With PBEsol, we obtain for HgMgSeTe (R3m) (remark: doubtful: the gap is so narrow that the bands may be inverted) a hole eff. mass (directional harmonic avg.) of 0.079 m_e.
Calculations on Mn (Fmmm) with vdW-DF2 yield a total magnetic moment per atom of 0.00 μB/atom.
Calculations on AlCo8Ta3 (R3m) (at 15 GPa) with TPSS yield a calculated band gap of 0.00 eV.
With PBEsol, we obtain for RuHfSn2O6 (Fm-3m) a mean atomic volume of 12.8 Å^3/atom.
With HSE06, we obtain for SnSi11 (Cm) (at 2 GPa) (remark: doubtful: the step to a band edge, which was taken from another method's bands, may not hold here) a calculated smallest direct gap of 0.586 eV.
Calculations on InGaO3 (C2/m) (at 4 GPa) with mBJ (remark: doubtful) yield a hole eff. mass (directional harmonic avg.) of 2.671 m_e.
Calculations on Ta2LuYO8 (C2) (+3% uniaxial strain along [010], other dimensions held) with r2SCAN (remark: doubtful) yield an effective mass of electrons of 1.47 m_e.
Calculations on Na3PBr6 (Fm-3m) (at 1 GPa) with SevenNet-0 (machine-learned potential) yield a mean atomic volume of 30.3 Å^3/atom.
Calculations on MoSeTe (R3m) (+6.75% shear strain between [1-100] and [11-20]) with PET-OMat-S+D3(BJ) (machine-learned potential) (remark: without LO-TO splitting) yield a highest phonon wavenumber at q = 0 (without LO–TO splitting) of 320 cm⁻¹.
With MACE-MPA-0 (machine-learned potential), we obtain for Ta3PtSi4 (Pm) (+1% biaxial strain in the (001) plane) (remark: doubtful: it relaxed to a cell whose proportions differ from the given one's by over 8%) a total energy per atom referenced to zero strain of 1.272 meV per atom and an average of the two in-plane principal stresses (tension taken as positive) of 1.364 GPa.
With PBE+D3(BJ), we obtain for W2Mo2SSe7 (P3m1) (-0.5% biaxial strain in the (0001) plane) an effective mass of electrons of 0.54 m_e.
Calculations on InYN2 (R-3m) (at 4.5 GPa) with PBEsol yield a volumetric change of -2.439 %.
With AM05, we obtain for rock-salt CdS (Fm-3m) (remark: without LO-TO splitting) a highest phonon wavenumber at q = 0 (without LO–TO splitting) of 140 cm⁻¹. Measurements on CdS (F-43m) find a highest zone-centre phonon of 246 cm⁻¹ (film, 4.1 nm, 100 K, in situ resonant Raman).
With rigid-ion Morse (force field), we obtain for Ti4CaSrBa2O12 (I4/mmm) (-2% biaxial strain in the (110) plane) a mean atomic volume of 11.9 Å^3/atom.
Calculations on tetragonal BiOBr (-0.75% uniaxial strain along [100]) with rev-vdW-DF2 yield a total energy per atom referenced to zero strain of 0.326 meV per atom and an applied uniaxial stress (σ > 0 for tension) of -0.618 GPa.
With PW91, we obtain for Al3Cu2 (Immm) (+0.8% uniaxial strain along [100]) a calculated band gap of 0.00 eV.